First-principles data

r²SCAN predicts that Ba3Y [P-6m2] has a lowest zone-center optical phonon frequency (negative if imaginary) of 17.31 cm-1.
r²SCAN predicts that Al2GaN3 [#139] has a lowest zone-center optical phonon frequency (negative if imaginary) of 199.8 cm-1, a lattice thermal conductivity at 300 K, averaged over x, y and z of 28.77 W m⁻¹ K⁻¹, a κ_lat ⊥ c at 300 K of 32.42 W m⁻¹ K⁻¹ and an average lattice thermal conductivity of the isotopically pure crystal at 300 K of 28.98 W m⁻¹ K⁻¹.
SG4 gives Al3Hf2W [#166] a lowest zone-center optical phonon frequency (negative if imaginary) of 99.79 cm-1.
GGA-PBEsol predicts that Cd2Pd [#164] has a lowest zone-center optical phonon frequency (negative if imaginary) of 63.49 cm-1.
MACE-MPA-0 (machine-learned potential) gives CoNbO3 [#148] a lowest zone-center optical phonon frequency (negative if imaginary) of 68.80 cm-1.
PET-MAD-S 1.6 (machine-learned potential) predicts that Cu4RuTi [#216] has a lowest zone-center optical phonon frequency (negative if imaginary) of 108.5 cm-1.
r2SCAN+D3(BJ) predicts that 2H-tin(IV) sulfide has a lowest zone-center optical phonon frequency (negative if imaginary) of 209.0 cm-1, a lattice thermal conductivity at 300 K, averaged over x, y and z of 11.66 W m⁻¹ K⁻¹, a κ_lat ⊥ c at 300 K of 16.34 W m⁻¹ K⁻¹ and an average lattice thermal conductivity of the isotopically pure crystal at 300 K of 11.91 W m⁻¹ K⁻¹. Measurements on SnS2 (P-3m1) find a thermal conductivity of 3.45 W/(m K) (nanostructure, 16 nm, in the basal plane, 295 K, microfabricated thermoelectric measurement platform).
r²SCAN gives Fr2MnI2Cl4 [I4/mmm] (+1% biaxial strain in the (001) plane, other dimensions held) a lowest zone-center optical phonon frequency (negative if imaginary) of 30.40 cm-1.
r²SCAN gives As2B2BaO7 [#155] a lowest zone-center optical phonon frequency (negative if imaginary) of 60.48 cm-1, a lattice thermal conductivity at 300 K, averaged over x, y and z of 2.593 W m⁻¹ K⁻¹, a κ_lat ⊥ c at 300 K of 3.450 W m⁻¹ K⁻¹ and an average lattice thermal conductivity of the isotopically pure crystal at 300 K of 2.593 W m⁻¹ K⁻¹.
GGA-PBEsol predicts that ordered Si0.5Ge0.5 [#45] (remark: metallic, and in good metals electrons carry most of the heat; the lattice part leaves out scattering by electrons, so may be too high) has a lowest zone-center optical phonon frequency (negative if imaginary) of 94.86 cm-1, a lattice thermal conductivity at 300 K, averaged over x, y and z of 7.540 W m⁻¹ K⁻¹ and an average lattice thermal conductivity of the isotopically pure crystal at 300 K of 7.871 W m⁻¹ K⁻¹.
GGA-PBEsol gives AuGaTe2 [I-42d] (on the lattice of AuInTe2) a lowest zone-center optical phonon frequency (negative if imaginary) of 28.03 cm-1.
MACE-MPA-0 (machine-learned potential) gives NaBa2TaO5 [Immm] a lowest zone-center optical phonon frequency (negative if imaginary) of -120.3 cm-1.
GGA-PBEsol predicts that ordered PbS0.25Se0.5Te0.25 [#160] (ε_biax = +3% in the (11-20) plane) has a lowest zone-center optical phonon frequency (negative if imaginary) of 29.36 cm-1.
HSE predicts that CuSn [#11] has a lowest zone-center optical phonon frequency (negative if imaginary) of 79.92 cm-1.
HSE06+D3(BJ) predicts that HgI3Li [#12] has a lowest zone-center optical phonon frequency (negative if imaginary) of 19.40 cm-1.
r²SCAN gives Cr2Ir [Cmcm] (+3.38% shear strain between [100] and [010]) a lowest zone-center optical phonon frequency (negative if imaginary) of 98.82 cm-1.